compound & symmetry & case & theory & remark & result & expt. \\
\hline
zinc-blende AlAs & F-43m & +1% biaxial strain in the (111) plane & GW (G₀W₀@PBE) & - & calculated bandgap energy 1.98 eV & unstrained AlAs (F-43m): band gap 2.16 eV \\
BiIn3O6 & R3 & - & PET-OMAD-S (machine-learned potential) & - & volume per atom 13.6 A^3/atom & - \\
CuBiSe2 & R-3m & - & r2SCAN meta-GGA & - & enthalpy of formation -0.21 eV per atom & CuBiSe2 (phase not stated): formation enthalpy -105.9 kJ/mol (298 K, EMF) \\
InAlN2 & R-3m & -0.5% biaxial strain in the (0001) plane & optB88-vdW & - & elastic strain energy 0.790 meV/atom; average of the two in-plane principal stresses (tension taken as positive) -2.365 GPa & - \\
ZrSeTe & - & sheet & HSE06 hybrid DFT & doubtful & E_vac − E_CBM 5.01 eV & - \\
Pb2HfTiSe6 & Pmm2 & - & DFT (PBE) & doubtful: the gap is so narrow that the bands may be inverted & directionally averaged hole effective mass (harmonic mean) 0.470 m_e & - \\
Hf3ZrO8 & P-42m & - & DFT (PBEsol) & without LO-TO splitting & highest phonon wavenumber at q = 0 (without LO–TO splitting) 718 cm⁻¹ & - \\
Ge2STe & Cm & -0.75% biaxial strain in the (100) plane & MACE-MPA-0 (machine-learned potential) & - & volume per atom 24.7 A^3/atom & - \\
SnSi5 & P3m1 & - & DFT (PBEsol) & without LO-TO splitting & highest phonon wavenumber at q = 0 (without LO–TO splitting) 482 cm⁻¹ & - \\
EuZnSn & Immm & - & DFT (PBEsol) & - & magnetic moment per atom 2.35 μB per atom & - \\
YGdO3 & P3m1 & +1% uniaxial strain along [1-100] & PET-OMat-S+D3(BJ) (machine-learned potential) & - & elastic strain energy 0.294 meV/atom; tension-positive uniaxial stress 0.656 GPa & - \\
Hf3VS8 & P2/m & - & PBE+D3(BJ) & - & DOS within ~0.4 eV of E_F 0.291 states/eV per atom; spin polarization P close to the Fermi level 76.58 %; largest atomic spin magnetic moment 1.056 μB & - \\
GaAlP2 & Pmn2_1 & -1.5% biaxial strain in the (001) plane & DFT (PBEsol) & - & volume per atom 20.0 A^3/atom & - \\
ScB5N6 & P-6m2 & - & r2SCAN+D3(BJ) & - & density 2.482 g/cm3; average distance from each atom to its closest neighbor 1.584 Å; a-axis length 2.743 Å; c-axis lattice parameter 18.79 Å; ⟨d_NN⟩ (Sc site, 3-fold coordination) 1.584 Å & - \\
YZn & Pm-3m & on the lattice of LaZn & r2SCAN meta-GGA & - & calculated bandgap energy 0.00 eV & unstrained YZn (Pm-3m): band gap 0 eV (a metal, no gap) \\
MnCd3 & P4/mmm & - & PET-OMat-S (machine-learned potential) & doubtful: it relaxed to a cell whose proportions differ from the given one's by over 8% & volume per atom 18.1 A^3/atom & - \\